First-principles data

| Formula | Space group | System | Functional | Calculated lowest direct band-gap energy E_dir [eV] | experimental value |
|---|---|---|---|---|---|
| GaAl2As3 | Imm2 | (010) surface, 18.1 Å film | HSE06@PBE | 2.222 | - |
| BAs | P6_3/mmc, #194 | 2D sheet, thickness of 3 layers | HSE | 0.400 | bulk BAs (zinc blende, F-43m): smallest direct gap = 4.12 eV (300 K, spectroscopic ellipsometry) |
| CaInAl2As | P3m1, #156 | (11-20)-oriented surface, film thickness 4.4 Å | GGA-PBE | 0.723 | - |
| ilmenite-type KSbO3 | - | (11-20)-oriented surface, film thickness 8.1 Å | GGA-PBE | 2.258 | - |
| SnGeSeTe | R3m, #160 | (11-20)-oriented surface, film thickness 4.2 Å | rev-vdW-DF2 | 1.159 | - |
| K2Sn2AsSb | P3m1, #156 | (11-20)-oriented surface, film thickness 4.3 Å | PBE0@PBE | 1.866 | - |
| NaBiTe2 | R3m, #160 | (11-20)-oriented surface, film thickness 5.2 Å | PBE0@PBE | 2.324 | - |
| Sc2S3 | C2/m, #12 | (010)-oriented surface, film thickness 10.9 Å | r2SCAN+rVV10 | 1.844 | bulk Sc2S3 (Fddd): band gap = 2.53 eV (powder, diffuse reflection spectroscopy) |
| MgZr2O5 | Cmcm, #63 | - | HSE06@PBE | 6.590 | - |
| CuH | P63mc | (10-10) surface, 7.3 Å film | GGA-PBE | 1.327 | - |
| GeSb2Se2Te2 | R3m, #160 | - | LDA (VWN) | 0.519 | - |
| AlP | - | (110) surface slab, approximately 8 Å thick, with Sb on the outermost P sites | revPBE | 0.505 | - |
| BiTaO4 | I41/amd | (110) surface, 5.3 Å film | GGA-PBE | 3.220 | bulk BiTaO4 (P-1): band gap = 2.77 eV (powder, UV-visible diffuse reflectance) |
| CdAs2O6 | P-31m, #162 | (11-20)-oriented surface, film thickness 4.9 Å | GGA-PBEsol | 2.335 | - |
| HfO2 | P42/nmc | (100) surface, 5.4 Å film | r²SCAN | 3.014 | bulk HfO2 (phase not stated): smallest direct gap = 5.9 eV |
| InSe | R3m, #160 | 2D sheet, 1-layer-thick film | HSE06@PBE | 2.438 | bulk InSe (rhombohedral, R3m): smallest direct gap = 1.35 eV |